Q: What does r2SCAN give for CuSrSi in I41md, No. 109 (remark: without LO-TO splitting)?
A: The highest Γ-point phonon frequency is 275 cm^-1.

Task: estimate the r2SCAN+D3(BJ) result for silver tetrachloroaurate in C2/c, No. 15 (remark: without LO-TO splitting).
Answer: highest Γ-point phonon frequency 349 cm^-1

Q: What does PBEsol give for Ti2HfSiO8 in Cmm2, No. 35 (P = 6 GPa) (remark: without LO-TO splitting)?
A: The highest Γ-point phonon frequency is 855 cm^-1.

Task: estimate the HSEsol result for HfLu2MgO6 in R-3, No. 148 (remark: without LO-TO splitting).
Answer: highest Γ-point phonon frequency 696 cm^-1

Q: What does SevenNet-0 (machine-learned potential) give for nickel(II) orthosilicate spinel ((110) plane strained biaxially by +0.8%) (remark: without LO-TO splitting)?
A: The highest Γ-point phonon frequency is 775 cm^-1.
As measured, unstrained Ni2SiO4 (spinel, Fd-3m) has a highest zone-centre phonon of 849 cm⁻¹ (Raman).

Q: What does PBEsol give for La8AgAuAl2 in I4/mmm (+3% shear strain between [100] and [001]) (remark: without LO-TO splitting)?
A: The highest Γ-point phonon frequency is 226 cm^-1.

Q: What does r2SCAN give for Te in R-3 (at 1.5 GPa) (remark: without LO-TO splitting)?
A: The highest Γ-point phonon frequency is 132 cm^-1.
In experiments on Te (trigonal, P3121) at ambient pressure, the highest zone-centre phonon is 140 cm⁻¹ (300 K, Raman scattering).

Q: What does rVV10 give for NbSnS2Se2 in P-3m1 (+1.2% biaxial strain in the (0001) plane) (remark: without LO-TO splitting)?
A: The highest Γ-point phonon frequency is 328 cm^-1.

Task: estimate the Tersoff (force field) result for ordered Si0.125Ge0.875 in P-4m2, No. 115 (P = 2 GPa) (remark: without LO-TO splitting).
Answer: highest Γ-point phonon frequency 446 cm^-1

Q: What does r2SCAN give for Hg3Mg3Se5Te in P3m1, No. 156 (remark: without LO-TO splitting)?
A: The highest Γ-point phonon frequency is 301 cm^-1.

Q: What does SevenNet-l3i5 (machine-learned potential) give for AlGaHgS3Se in P1, No. 1 (remark: without LO-TO splitting)?
A: The highest Γ-point phonon frequency is 422 cm^-1.

Q: What does PET-OMat-S (machine-learned potential) give for ScZr2Zn6 in P6/mmm (remark: without LO-TO splitting)?
A: The highest Γ-point phonon frequency is 236 cm^-1.

Q: What does PET-MAD-S 1.6 (machine-learned potential) give for AlVO4 in C2/m (remark: without LO-TO splitting)?
A: The highest Γ-point phonon frequency is 949 cm^-1.

Q: What does HSE06 give for B19 TiAu in Pmma (+1% biaxial strain in the (001) plane) (remark: without LO-TO splitting)?
A: The highest Γ-point phonon frequency is 223 cm^-1.

Task: estimate the PET-MAD-S 1.6 (machine-learned potential) result for ZnZrMg in P4/nmm, No. 129 (+3.6% (001) biaxial strain, out-of-plane dimension fixed) (remark: doubtful: it relaxed to a cell whose proportions differ from the given one's by over 8%; without LO-TO splitting).
Answer: highest Γ-point phonon frequency 221 cm^-1

Q: What does PBEsol give for c-Zr3N4 in I-43d (+1% biaxial strain in the (110) plane) (remark: without LO-TO splitting)?
A: The highest Γ-point phonon frequency is 646 cm^-1.

Task: estimate the r2SCAN result for FeB in Cmcm (+6.75% shear strain between [100] and [001]) (remark: without LO-TO splitting).
Answer: highest Γ-point phonon frequency 837 cm^-1

Q: What does r2SCAN give for ScLaNa2SeS3 in Pm, No. 6 ((010) plane strained biaxially by +2%) (remark: without LO-TO splitting)?
A: The highest Γ-point phonon frequency is 274 cm^-1.

Task: estimate the PET-OMAD-S (machine-learned potential) result for ZnCu2GeTe3S in Cm, No. 8 (remark: without LO-TO splitting).
Answer: highest Γ-point phonon frequency 306 cm^-1

Task: estimate the PBEsol result for L10 IrTa (uniaxial strain ε = +1.5% along [100]) (remark: without LO-TO splitting).
Answer: highest Γ-point phonon frequency 175 cm^-1

Q: What does PET-OMAD-S+D3(BJ) (machine-learned potential) give for ordered As2Se1.5Te1.5 in Cm, No. 8 (remark: without LO-TO splitting)?
A: The highest Γ-point phonon frequency is 220 cm^-1.

Q: What does PET-OMAD-S (machine-learned potential) give for V5RuGe2 in P-4m2 (remark: without LO-TO splitting)?
A: The highest Γ-point phonon frequency is 289 cm^-1.

Task: estimate the HSEsol result for MnTa5 in P4/mmm, No. 123 (remark: without LO-TO splitting).
Answer: highest Γ-point phonon frequency 274 cm^-1

Task: estimate the MACE-MPA-0 (machine-learned potential) result for TaInY2O7 in Ama2, No. 40 (remark: without LO-TO splitting).
Answer: highest Γ-point phonon frequency 861 cm^-1

Task: estimate the PBEsol result for Au2ThK2Te4 in C2/m, No. 12 (remark: without LO-TO splitting).
Answer: highest Γ-point phonon frequency 155 cm^-1

Task: estimate the PET-OMAD-S (machine-learned potential) result for PbCdNa2S2Se2 in Fmm2, No. 42 (remark: without LO-TO splitting).
Answer: highest Γ-point phonon frequency 287 cm^-1

Q: What does PET-OMat-S (machine-learned potential) give for Ti2BN in Cmcm, No. 63 (sheared by +1.5% between the [100] and [010] axes) (remark: without LO-TO splitting)?
A: The highest Γ-point phonon frequency is 820 cm^-1.

Q: What does PET-OMAD-S (machine-learned potential) give for HgAg2GeSSe3 in Cm, No. 8 ((001) plane strained biaxially by +0.5%) (remark: without LO-TO splitting)?
A: The highest Γ-point phonon frequency is 335 cm^-1.

Q: What does r2SCAN give for Ba2OTe in P4/nmm, No. 129 (sheared by +3% between the [001] and [100] axes) (remark: without LO-TO splitting)?
A: The highest Γ-point phonon frequency is 372 cm^-1.

Q: What does PET-OMAD-S (machine-learned potential) give for SrCuTeF in P4/nmm (remark: without LO-TO splitting)?
A: The highest Γ-point phonon frequency is 263 cm^-1.

Task: estimate the r2SCAN+rVV10 result for ordered VS0.5Se0.5Te in P3m1, No. 156 (remark: without LO-TO splitting).
Answer: highest Γ-point phonon frequency 319 cm^-1

Q: What does PBEsol give for ordered Mg0.6Zn0.4O in C2/m, No. 12 ((010) plane strained biaxially by +0.75%) (remark: without LO-TO splitting)?
A: The highest Γ-point phonon frequency is 541 cm^-1.